When LaY$_2$PdAg$_2$ (space group P4/mmm, No. 123) is calculated with PBEsol, the cell volume per atom is 23.2 A^3/atom.
When BiB$_3$S$_6$ (space group Cc, No. 9) is calculated with r²SCAN+rVV10, the cell volume per atom is 27.6 A^3/atom.
We ran r2SCAN on SnWO$_4$ (tin tungstate) (space group I4$_1$/a, No. 88) and found that its cell volume per atom is 14.4 A^3/atom. As measured, SnWO4 (Pnna) has a volume of 13.65 Å³/atom (diffraction).
We ran r2SCAN on cristobalite-type boron arsenate and found that its cell volume per atom is 11.4 A^3/atom. Measurements on it find a volume of 11.26 Å³/atom (diffraction).
When Li4NBr (space group R-3m) is calculated with r2SCAN, the cell volume per atom is 13.8 A^3/atom.
We ran r2SCAN on TaO$_2$Cl (tantalum dioxychloride) (space group Cmcm, No. 63) and found that its cell volume per atom is 18.6 A^3/atom.
When AgIn$_2$Se$_3$I (space group P1, No. 1) is calculated with r²SCAN+rVV10, the cell volume per atom is 30.2 A^3/atom.
When RbLiSiO$_3$ (space group Cc, No. 9) is calculated with r2SCAN, the cell volume per atom is 13.8 A^3/atom.
We ran r2SCAN on YNbCo2Ge2Si2 (space group Pmma) and found that its cell volume per atom is 15.5 A^3/atom.
When TlMo$_3$S$_3$ (space group P6$_3$/m, No. 176) is calculated with r²SCAN+rVV10, the cell volume per atom is 20.5 A^3/atom.
We ran r2SCAN on V$_6$OsSi (space group Pm$\bar{3}$, No. 200) and found that its cell volume per atom is 13.1 A^3/atom.
When RhSbTe (space group Pca2$_1$, No. 29) is calculated with r2SCAN, the cell volume per atom is 22.4 A^3/atom.
We ran r²SCAN+rVV10 on CaMg$_5$Sb$_2$As$_2$ (space group P$\bar{3}$m1, No. 164) and found that its cell volume per atom is 24.5 A^3/atom.
When Ra$_3$Al$_2$Si$_2$ (space group Immm, No. 71) is calculated with r2SCAN, the cell volume per atom is 33.8 A^3/atom.
When MgTe2O5 (space group Pbcn) is calculated with r2SCAN, the cell volume per atom is 14.6 A^3/atom. Experimentally, it has a volume of 14.44 Å³/atom (295 K, diffraction).
When anti-Th3P4-type La$_4$Sb$_3$ is calculated with r2SCAN, the cell volume per atom is 32.8 A^3/atom. In experiments on it, the volume is 32.08 Å³/atom (diffraction).
When K$_2$Pt$_3$Te$_4$ (space group Fmmm, No. 69) is calculated with r²SCAN+rVV10, the cell volume per atom is 29.3 A^3/atom.
We ran r²SCAN+rVV10 on CrSI (space group Pmmn) and found that its cell volume per atom is 25.6 A^3/atom.
When Pd$_2$BiTe (space group P$\bar{6}$m2, No. 187) is calculated with r²SCAN+rVV10, the cell volume per atom is 21.9 A^3/atom.
We ran r2SCAN on K2UTiO6 (space group C2/m) and found that its cell volume per atom is 13.8 A^3/atom.
We ran HSE06 on SbPO$_4$ (antimony phosphate) (space group P2$_1$/m, No. 11) and found that its cell volume per atom is 14.6 A^3/atom.
We ran r2SCAN on LuMg$_2$S$_3$ (space group C2/m, No. 12) and found that its cell volume per atom is 18.3 A^3/atom.
When Cs$_3$PdF$_5$ (space group P4/mbm, No. 127) is calculated with r²SCAN+rVV10, the cell volume per atom is 22.1 A^3/atom.
When orthorhombic antiperovskite Ca$_3$SiO (space group Pnma, No. 62) is calculated with HSE06, the cell volume per atom is 20.9 A^3/atom. As measured, it has a volume of 20.98 Å³/atom (diffraction).